Computed values

PET-MAD-S 1.6 (machine-learned potential) gives K$_6$NbPSe$_8$ in R3 (remark: without LO-TO splitting) a highest zone-center phonon frequency of 414 cm⁻¹.
rev-vdW-DF2 predicts that WSeTe in P$\bar{6}$m2 (-1% biaxial strain in the (0001) plane) (remark: without LO-TO splitting) has a highest zone-center phonon frequency of 290 cm⁻¹.
DFT (PBEsol) gives ordered W$_{0.5}$Mo$_{0.5}$O$_3$ in Amm2 (-2% biaxial strain in the (001) plane) (remark: without LO-TO splitting) a highest zone-center phonon frequency of 1023 cm⁻¹.
r2SCAN meta-GGA predicts that AgInAsCl in P3m1 (-2% biaxial strain in the (0001) plane) (remark: without LO-TO splitting) has a highest zone-center phonon frequency of 244 cm⁻¹.
DFT-LDA gives cubic diamond (C) (remark: without LO-TO splitting) a highest zone-center phonon frequency of 1340 cm⁻¹. In experiments on it, the highest zone-centre phonon is 1332 cm⁻¹ (diamond, single crystal, Raman).
DFT (PBEsol) predicts that CrW$_3$C$_2$N$_2$ in Fmm2 (remark: without LO-TO splitting) has a highest zone-center phonon frequency of 732 cm⁻¹.
PET-OMat-S (machine-learned potential) predicts that LaTaO4 in P2/c (-1% uniaxial strain along [001]) (remark: without LO-TO splitting) has a highest zone-center phonon frequency of 767 cm⁻¹. When unstrained LaTaO4 (P21/c) is measured, the highest zone-centre phonon is 832 cm⁻¹ (polycrystal, 97.5% dense, infrared reflectivity fit).
SevenNet-0 (machine-learned potential) gives Sr$_2$BiTaO$_6$ in R$\bar{3}$ (remark: without LO-TO splitting) a highest zone-center phonon frequency of 727 cm⁻¹.